{"compound": "zinc-blende GaAs", "space_group": "F-43m", "measured": "zone-centre LO phonon = 292.1 cm⁻¹, zone-centre TO phonon = 33.2 meV, or 268 cm⁻¹ (zincblende)", "method": "r2SCAN, harmonic", "highest phonon at Γ with LO-TO splitting [cm⁻¹]": 287, "TO phonon at Γ [cm⁻¹]": 265}
{"compound": "ZnCr2Se4", "space_group": "Fd-3m", "measured": "saturation moment per atom = 0.8571 μB (spinel, 2 K, magnetisation)", "method": "RPBE", "magnetic moment [μB/atom]": 0.9}
{"compound": "chlorargyrite (AgCl)", "measured": "shear modulus = 8.1 GPa (rocksalt), Young's modulus = 20 GPa, Poisson's ratio = 0.41 (cerargyrite), C11 = 60 GPa (single crystal, 298 K), C12 = 36 GPa (NaCl structure)", "method": "HSE06+D3", "isotropic shear modulus [GPa]": 9.55, "isotropic Young's modulus [GPa]": 27.0, "isotropic Poisson's ratio": 0.412, "elastic constant C11 [GPa]": 75.9, "elastic constant C12 [GPa]": 38.7, "elastic constant C13 [GPa]": 38.7}
{"compound": "Mn7SiO12", "space_group": "I4_1/acd", "measured": "formation enthalpy = -4261 kJ/mol, or -2.208 eV/atom (braunite, powder, 298.15 K, phase equilibrium with third-law analysis)", "method": "revTPSS", "formation energy [eV/atom]": -1.8}
{"compound": "Cu4KAsS4", "space_group": "P2_1", "method": "r2SCAN+D4", "lattice constant a [Å]": 6.452, "lattice constant b [Å]": 6.342, "lattice constant c [Å]": 9.507, "cell angle β [degrees]": 102.63}
{"compound": "ZnIn2Te4", "space_group": "I-4", "system": "on the r2SCAN+rVV10 structure", "measured": "smallest direct gap = 1.87 eV (reflectivity)", "method": "G₀W₀@r2SCAN, plus r2SCAN's shift by spin-orbit coupling", "computed least direct gap [eV]": 1.67}
{"compound": "Ba5(BO3)3F", "space_group": "Pnma", "method": "revTPSS", "formation energy [eV/atom]": -2.9}
{"compound": "InF3", "space_group": "R-3c", "measured": "band gap = 8.2 eV", "method": "PBE+D3", "computed least direct gap [eV]": 4.15}
{"compound": "hausmannite (Mn3O4)", "measured": "a = 5.762, c = 9.47 Å (hausmannite)", "method": "r2SCAN meta-GGA", "lattice constant a [Å]": 5.745, "lattice constant c [Å]": 9.432}
{"compound": "1T-CrTe2", "space_group": "P-3m1", "method": "r2SCAN0", "formation energy [eV/atom]": -0.4}
{"compound": "Fe3Al2Si3O12", "space_group": "Ia-3d", "method": "optB88-vdW", "remark": "in its own antiferromagnetic order", "magnetic moment [μB/atom]": 0.0}
{"compound": "vacancy-ordered double perovskite Rb2TeBr6", "method": "r2SCAN meta-GGA", "volume [Å³/atom]": 36}
{"compound": "Heusler Rh2MnGe", "space_group": "Fm-3m", "method": "B3LYP", "formation energy [eV/atom]": -0.7}
{"compound": "MoLi2O4", "space_group": "R-3", "measured": "a = 14.318, c = 9.576 Å (150 K, diffraction)", "method": "rVV10", "lattice constant a [Å]": 14.366, "lattice constant c [Å]": 9.587}
{"compound": "spinel Sc2ZnS4", "measured": "a = 10.483 Å (spinel)", "method": "optB86b-vdW", "lattice constant a [Å]": 10.463}
{"compound": "LiClO4", "space_group": "Pnma", "method": "BEEF-vdW", "computed band gap [eV]": 5.9}